HSE06@PBE gives PbSiC2 in #115 (lattice parameters set to SnSiC2 values) a computed band gap E_g of 1.9 eV.
HSE06 predicts that α-BeCl2 ((100) plane strained biaxially by -1%) has a computed band gap E_g of 7.9 eV.
PBEsol predicts that hafnium zirconium titanium nitride (HfZr3Ti2N6) in #38 ((001) plane strained biaxially by +3%) has a computed band gap E_g of 0.0 eV.
vdW-DF2 gives intermetallic RuCuAl in #216 a computed band gap E_g of 0.0 eV.
LDA predicts that indium niobium sulfide (InNbS4) in #187 ((0001) plane strained biaxially by +0.8%) has a computed band gap E_g of 0.0 eV.
HSE06 gives La2MnAlO6 in P4/mmm (at 12 GPa) a computed band gap E_g of 0.0 eV.
BLYP predicts that GaAl2 in P-3m1 has a computed band gap E_g of 0.0 eV.
PBE gives intermetallic PtNi2 in #139 (-1.6% uniaxial strain parallel to [110]) a computed band gap E_g of 0.0 eV.
HSEsol gives HfTiTe4 in P-3m1 a computed band gap E_g of 0.0 eV.
HSE06@PBE predicts that HfZrSe4 in P21/m (-3% uniaxial strain along [100], other dimensions held) has a computed band gap E_g of 1.4 eV.
HSE06@PBE gives hexagonal LaCl3 in #176 a computed band gap E_g of 6.7 eV. Measurements on it find a band gap of 7.0 eV.
HSE06 gives Hg3Cd3S5Se in #156 ((0001) plane strained biaxially by -3%) a computed band gap E_g of 0.9 eV.
GW (G₀W₀@LDA) predicts that wurtzite InP in #186 (+1.2% uniaxial strain parallel to [0001]) has a computed band gap E_g of 1.2 eV. As measured, InP (P63mc) has a band gap of 1.42 eV (nanostructure, 300 K, photoluminescence).
AM05 predicts that iron nickel boride (Fe3NiB2) in #42 (shear strain of +1.12% between the [001] and [100] directions) has a computed band gap E_g of 0.0 eV.
r2SCAN+rVV10 gives W4Se7Te in Pm (+1.6% biaxial strain in the (001) plane) a computed band gap E_g of 0.8 eV.
PBEsol0 gives scandium gallium aluminum oxide (ScGa2AlO6) in #146 (-3% (0001) biaxial strain, out-of-plane dimension fixed) a computed band gap E_g of 7.4 eV.
PBE+D3(BJ) predicts that Cd2ZnCl6 in P-3m1 (+4.5% uniaxial strain along [11-20], other dimensions held) has a computed band gap E_g of 3.4 eV.
PBEsol gives Co2GeSi in P21 (+1% uniaxial strain along [100]) a computed band gap E_g of 0.0 eV.
WC gives hafnium oxide (HfO2) in #29 (+1% uniaxial strain parallel to [100]) a computed band gap E_g of 4.2 eV. In experiments on unstrained HfO2 (phase not stated), the band gap is 5.8 eV (approximate).
PBEsol predicts that ZnN4H8Br2 in #12 ((001) plane strained biaxially by -1%) has a computed band gap E_g of 4.3 eV.
PBE gives cobalt iron oxide (CoFe2O4) in #227 ((001) plane strained biaxially by +1%) a computed band gap E_g of 0.0 eV.
LAK gives high-temperature clinoenstatite (MgSiO3) ((001) plane strained biaxially by +1.5%) a computed band gap E_g of 5.3 eV. In the lab, unstrained MgSiO3 (enstatite, Pbca) shows a band gap of 8.8 eV (300 K, normal-incidence specular reflectance).
HSEsol gives NiSrOTe in #63 a computed band gap E_g of 0.0 eV.
rev-vdW-DF2 predicts that intermetallic AuPb2Sn2 in #37 ((001) plane strained biaxially by -1%) has a computed band gap E_g of 0.0 eV.
PBE+D3(BJ) predicts that K2Si2O5 in #88 has a computed band gap E_g of 4.5 eV.
HSE06 predicts that Zn2SSe in P3m1 (+1.6% biaxial strain in the (0001) plane, other dimensions held) has a computed band gap E_g of 2.6 eV.
r2SCAN0 predicts that CdPb2SSe2 in #71 has a computed band gap E_g of 1.7 eV.
PBEsol predicts that cesium cadmium nickel fluoride (Cs4CdNi3F12) in #166 (+3.6% (0001) biaxial strain, out-of-plane dimension fixed) has a computed band gap E_g of 1.1 eV.
PBEsol predicts that WV2MoO10 in P-4 has a computed band gap E_g of 0.0 eV.
LDA predicts that NbWS4 in P-6m2 (+3% biaxial strain in the (0001) plane) has a computed band gap E_g of 0.0 eV.
RPBE predicts that AgInS2 in P3m1 has a computed band gap E_g of 0.0 eV. Measurements on AgInS2 (chalcopyrite, I-42d) find a band gap of 1.9 eV (298 K, low-temperature form).
PBE0 gives rock-salt YN ((001) plane strained biaxially by -0.8%) a computed band gap E_g of 1.8 eV. As measured, unstrained YN (Fm-3m) has a band gap of 1.5 eV.